First-principles data

[PBE] EuZnTe₂ (R3̄m) (remark: doubtful): DOS within ~0.2 eV of E_F = 0.848 states/eV per atom, spin polarisation of the electronic states near the Fermi level = 86.78 %
[PBE] LuNi₂In₄ (Pnma): net magnetization = 0.0 μB/atom
[PBEsol] In2NSb (R3m), -0.75% uniaxial strain along [11-20]: DOS within ~0.2 eV of E_F = 0.361 states/eV per atom, E_strain = 0.103 meV per atom, applied uniaxial stress (σ > 0 for tension) = -0.207 GPa
[Stillinger-Weber (force field)] GaN, +0.75% (0001) biaxial strain: volume = 12 Å³ per atom; vs expt.: unstrained GaN (P63mc): volume 11.52 Å³/atom (diffraction)
[PBE] alumotantite (AlTaO₄), -2% (100) biaxial strain (remark: doubtful: the k-points may have missed a band edge, or a crossing of bands): hole effective mass m_h* harmonically averaged over directions = 1.488 m_0
[PBE] Zn₃SSeTe (P3m1), +3% (112̄0) biaxial strain: volume = 25 Å³ per atom
[PBE+D3(BJ)] V₄S₃Se₂Te₃ (P3m1), using the Mo₄S₃Se₂Te₃ cell parameters: net magnetization = 0.3 μB/atom
[LAK] MnTiO₄ (Cmmm): net magnetization = 0.0 μB/atom
[LDA] MgZnO₂ (P4̄m2), +5.4% shear, axes [100] and [001]: E_strain = 7.643 meV per atom, tangential stress = 3.963 GPa
[MACE-MPA-0 (machine-learned potential)] monoclinic HfO2 (P21/c), -2.4% biaxial strain in the (001) plane: E_strain = 16.70 meV per atom, avg. in-plane stress (+ = tension) = -9.612 GPa
[PBE] NiCuAl₂ (P4/mmm), +1% (001) biaxial strain: softest optical mode frequency at q = 0 (negative if unstable) = 143.6 cm-1
[PBEsol] SnSiO₄ (P2₁): volume = 18 Å³ per atom